Simulation summary

GGA-PBEsol gives cubic Al1 Pd3 [Pm-3m, no. 221] a volume of 14 Å³ per atom. PBEsol+D3(BJ) predicts that monoclinic Al1 Ga2 P3 [Cm, no. 8] (Cm-type order, 50% pairs of dissimilar atoms) has a volume of 20 Å³ per atom. SG4 predicts that rhombohedral C3 Cr5 Ga2 [R-3m, no. 166] has a volume of 10 Å³ per atom. TPSS gives VRh3 [Pm-3m] a volume of 13 Å³ per atom. Experimentally, it has a volume of 13.66 Å³/atom (diffraction). EAM (force field) gives hexagonal Al1 Cu3 [P63/mmc, no. 194] (biaxial ε_∥ = -1.5%, (10-10) plane) a volume of 11 Å³ per atom. HSE06 gives Ta2Ti2Cu3 [P3m1] a volume of 15 Å³ per atom. r²SCAN predicts that Mg2CuAlS4 [I-42m] has a volume of 20 Å³ per atom. GGA-PBEsol predicts that hexagonal Cs1 Ge2 Pd1 Rb1 [P-6m2, no. 187] has a volume of 43 Å³ per atom. HSE06 gives TiAl2 [P6422] a volume of 17 Å³ per atom. Experimentally, TiAl2 (Cmmm) has a volume of 16.09 Å³/atom (diffraction). PET-OMat-S (machine-learned potential) gives tetragonal Pt5 Sb1 Sc1 [P4/mmm, no. 123] a volume of 18 Å³ per atom. SevenNet-0 (machine-learned potential) predicts that orthorhombic Ag1 Fe1 Se4 Sn1 [Imma, no. 74] (biaxial ε_∥ = -1%, (001) plane) has a volume of 23 Å³ per atom. GGA-PBEsol gives tetragonal Al3 Ni4 W1 [I4/mmm, no. 139] (uniaxial strain ε = -1% along [001]) a volume of 12 Å³ per atom.